{"formula": "CsCl-type LaAg", "xc": "vdW-DF-cx", "unit-cell parameter a [Å]": 3.757, "observed": "a = 3.78 Å (CsCl type, 298 K)"}
{"formula": "tetragonal TlSe", "sg": "I4/mcm", "xc": "rVV10", "vL [km s⁻¹]": 2.36, "transverse sound velocity vt [km s⁻¹]": 1.24, "θ_Debye [K]": 132, "observed": "Debye temperature 180 K (tetragonal)"}
{"formula": "Al1 Au2 Hf1", "sg": "Fm-3m", "xc": "revPBE", "average volume per atom [Å3/atom]": 18.4}
{"formula": "Ag1 In1 Te2", "sg": "I-42d", "case": "structure from r2SCAN with the rVV10 vdW correction", "xc": "HLE17", "calculated electronic band gap [eV]": 0.69, "observed": "band gap 0.95 eV (photoconductivity)"}
{"formula": "Br1 Cd1 Hg1 S1", "sg": "Cmmm", "xc": "r2SCAN", "E_f [eV atom⁻¹]": -0.36}
{"formula": "L21 Ni₂MnIn", "xc": "r2SCAN0", "total magnetic moment per atom [Bohr magnetons per atom]": 1.50, "observed": "saturation moment per atom 1.143 μB (low-temperature magnetization)"}
{"formula": "L10 PtHg", "xc": "vdW-DF-cx", "unit-cell parameter a [Å]": 2.985, "unit-cell edge length c [Å]": 3.883, "observed": "a = 2.971, c = 3.825 Å (diffraction)"}
{"formula": "Cs3Sb2I9", "sg": "P-3m1", "case": "on the r2SCAN+rVV10 structure", "xc": "G₀W₀@PBE", "calculated electronic band gap [eV]": 2.26, "observed": "band gap 2.05 eV (layered perovskite)"}